Computed values

HSE06 gives a (0001)-oriented film of Co5Ru2 (~14 Å slab cut parallel to {111} of the cubic parent structure, with Ir occupying the outermost Ru sites) a work function of 5.52 eV.
vdW-DF3-opt1 predicts that N-site O (next to 3 Nb and 3 Ti) in ordered Zr0.5Ti0.5NbN2 (P3m1) (site fraction 1/16) has a DOS within ~0.4 eV of EF of 0.315 states/eV per atom.
r2SCAN predicts that PbSnCd2P4 (I-4) has a Debye characteristic temperature from elastic data of 260.9 K.
PBEsol predicts that BaVS3 (Cmc21) has a DOS within ~0.2 eV of EF of 0.585 states/eV per atom, a spin polarization near EF of 77.31 % and a max. atomic spin moment ms of 0.481 μ_B.
PET-OMat-S (machine-learned potential) gives TiV3C2AsP (Cm) a transverse sound velocity vt of the polycrystalline aggregate of 4.489 km s⁻¹ and a Debye characteristic temperature from elastic data of 650.0 K.
MACE-MPA-0 (machine-learned potential) gives a neutral Cu-on-In antisite defect in In3Cu2Y3 (P31m) (24-atom supercell, elemental reference states) a ΔEf of 0.78 eV.
PBEsol gives the (100) facet of ScYSb2 (Pmmn) (8.4 Å thin film) a DOS within ~0.2 eV of EF of 0.325 states/eV per atom.
r2SCAN gives a neutral Hg monovacancy in HgCu2SiSe4 (I-42m) (32-atom supercell, elemental reference states) a ΔEf of 0.89 eV.
HISS predicts that the (010) facet of Al2Cu2Ni (Cm) (7.1 Å thin film) (remark: doubtful: it includes the strain energy of another functional's geometry) has a surface energy per unit area of 1.80 J/m².
HSE06 gives the (001) facet of InTiHf3 (Cmcm) (8.7 Å thin film) (remark: doubtful: it includes the strain energy of another functional's geometry) a surface energy per unit area of 1.72 J/m².
MVS gives P substituting for Se (next to 1 Bi and 2 Sb) in Bi3Sb3Se2Te7 (Cm) (1 in 6) a computed maximum gap around the Fermi energy of 0.867 eV and a computed occupied-unoccupied gap of 0.000 eV.
r2SCAN predicts that β-magnesium silver antimonide has a volume of 22.2 A^3/atom. Experimentally, MgAgSb (I-4c2) has a volume of 22.27 Å³/atom (diffraction).
LDA predicts that Si-site Bi in lutetium pyrosilicate (C2/m) (site fraction 1/8) has a net spin magnetisation per cell of 1 μ_B and a max. atomic spin moment ms of 0.276 μ_B.
mBEEF gives a neutral Fe-on-Th antisite defect in FeThH6 (R-3m) (supercell of 32 atoms) a net spin magnetisation per cell of 3.999 μ_B and a max. atomic spin moment ms of 3.377 μ_B.
PBEsol predicts that the (100) facet of CaRbCsCl4 (I4mm) (10.6 Å thin film) has a computed direct band gap of 5.005 eV.
PBEsol predicts that B6AlInSb6As2 (Fmm2) has a computed energy band gap of 0.00 eV.
mBEEF predicts that Te-site Br (site 1 of 2) in PtY6Te3S2 (C2/m) (site fraction 1/12) (remark: doubtful: it includes the strain energy of another functional's geometry) has a substitution energy of 0.38 eV.
r2SCAN gives a neutral Sr monovacancy in TaCrSr2O6 (I4/m) (supercell of 30 atoms) (remark: not the ground state) an average outward displacement of the defect's nearest neighbors of 0.054 angstrom and a maximum displacement of a host atom from its unrelaxed position of 0.266 angstrom.
SG4 predicts that the (100) surface of Ba2MgAsSb (Cmc21) (9.5 Å film) has a computed energy band gap of 0.76 eV.
rMS-RPBEl predicts that Sn-site Bi (4-fold site) in Sn3GaRh4Ca2 (C222) (site fraction 1/9) (remark: doubtful: it includes the strain energy of another functional's geometry) has a substitution energy of 0.78 eV.
PBEsol gives TiNbZrGe2 (Cmmm) a DOS within ~0.4 eV of EF of 0.642 states/eV per atom and an E_mix (ref. Zr2TiGe2 and Nb2TiGe2, both P4/mbm) of 3.216 meV/atom.
BEEF-vdW predicts that a (010)-oriented film of Ga2Nb3Ti (roughly 13 angstroms thick, using the ordered phase's crystallographic axes, outermost gallium atoms replaced by indium) has a work function of 4.59 eV.
PBEsol predicts that Al4Cu5Ni (Cm) has a volume of 13.0 A^3/atom.
PBEsol predicts that La3ScO6 (R3) has a B0 of 119 GPa.
HSE06 predicts that the (11-20) facet of ordered Cd0.6Hg0.4Se (R3m) (8.6 Å thin film) has a computed direct band gap of 1.743 eV.
PBEsol gives a neutral Co monovacancy (14-fold site) in Ga2Co3Mn (Cmmm) (24-atom supercell, elemental reference states) a ΔEf of 0.89 eV.
HSE06 predicts that O-site H (site 3 of 3) in tantalum pentoxide (Cmmm) (doped with 10% hydrogen) (remark: doubtful: the cell isn't fully relaxed) has a computed maximum gap around the Fermi energy of 3.361 eV, a computed occupied-unoccupied gap of 0.067 eV, a net spin magnetisation per cell of 1 μ_B and a max. atomic spin moment ms of 0.185 μ_B. In experiments on Ta2O5 (phase not stated), the band gap is 4.0 eV (n-type).
r2SCAN predicts that a neutral Ga monovacancy in AlGaZn3N4 (Cc) (supercell of 36 atoms) has a net spin magnetisation per cell of 3 μ_B and a max. atomic spin moment ms of 0.620 μ_B.
PBEsol predicts that a neutral Pd monovacancy (11-fold site) in ordered Sr0.5Ca0.5Pd2In (P-6m2) (32-atom supercell, elemental reference states) has a ΔEf of 1.14 eV.
r2SCAN gives a neutral Ta-on-W antisite defect in WTa3 (R-3m) (supercell of 32 atoms) a DOS within ~0.4 eV of EF of 1.019 states/eV per atom.
HSE06 predicts that a neutral La monovacancy (8-fold site) in Sn2PdPt3La2 (P3m1) (supercell of 32 atoms) has a DOS within ~0.4 eV of EF of 0.436 states/eV per atom.
r2SCAN gives the (110) facet of cobalt chromate (Cmcm) (4.5 Å thin film) a surface energy per unit area of 0.56 J/m².